| formula | symmetry | system | method | theoretical band gap [eV] | experiment |
|---|---|---|---|---|---|
| Ti₅Ru₆As | - | (001) slab, about 13 Å thick (on the ordered crystal's own axes), with Mn for the outermost Ti | HSE12s | 0.00 | - |
| PtB | P-3m1 | (11-20) surface, 6.1 Å film | r²SCAN | 0.00 | - |
| hexagonal Hf₄AlC₂Se | P6̄m2, #187 | - | HISS | 0.00 | - |
| orthorhombic Tl₃ClBr₂(100) slab | Immm, #71 | 11.5 Å film | r²SCAN | 2.35 | - |
| Sr2ScO3F | P4/nmm | (100) surface, 4.0 Å film | r²SCAN | 3.75 | bulk Sr2ScO3F (K2MgF4-type layered perovskite, I4/mmm): band gap = 5.38 eV (powder, diffuse reflectance spectroscopy) |
| monoclinic TiPtS₃Te | Cm, #8 | - | HSE06+D3(BJ) | 0.47 | - |
| tetragonal HfTiAs | I4/mmm, #139 | - | HSE | 0.00 | - |
| Ca₂MgPt₂ | - | (100) slab, about 9 Å thick | HSE | 0.00 | - |
| trigonal Hf₂TiSe₆ | P3̄1m, #162 | two-dimensional crystal, 4 layers | HSE06+D3 | 0.74 | - |
| PbSnSSe | Cm | (010) surface, 4.2 Å film | HISS | 2.02 | - |
| orthorhombic Ni₅Si | Pmmn, #59 | - | r²SCAN | 0.00 | - |
| monoclinic W₂Mo₃S₄Se₆ | Cm, #8 | two-dimensional crystal, 2 layers | HSE06+D3(BJ) | 1.70 | - |
| hexagonal SrAgCu(112̄0) slab | P6̄m2, #187 | 13.4 Å film | r²SCAN | 0.00 | - |
| monoclinic Ca₂RhF₈(100) slab | C2/m, #12 | 9.0 Å film | HSE | 2.23 | - |
| LuLi3Ag2 | C2/m | - | SOGGA | 0.00 | - |
| Y6N5F | C2/m | - | HSE | 0.00 | - |
| monoclinic V₃WCr(110) slab | C2/m, #12 | 8.7 Å film | HSE | 0.00 | - |
| LaSc₂Al₃ | - | (110) slab, about 12 Å thick (on the ordered crystal's own axes), with Zn for the outermost Al | GGA-PBEsol | 0.00 | - |
| α-GeS | - | two-dimensional crystal, 4 layers | PBE0@PBE | 2.46 | GeS (Pnma): band gap = 1.6 eV (nanostructure, 60 layers, absorption edge) |
| Sc4Ir2Si | - | (0001) film, about 15 Å thick (on the ordered crystal's own axes), with Y for the outermost Sc | MS-B86bl | 0.00 | - |
| monoclinic Ga₂Ge₂O₇ | P2₁/c, #14 | - | HSE | 4.56 | - |
| LaRu2SiAs | I4mm | (100) surface, 8.4 Å film | r²SCAN | 0.00 | - |
| tetragonal CdGa₂GeN₄ | I4̄2m, #121 | - | GW (G₀W₀@PBEsol) | 2.24 | - |
| tetragonal Ba₂AgO₄(001) slab | I4/mmm, #139 | 12.9 Å film | HSE | 0.00 | - |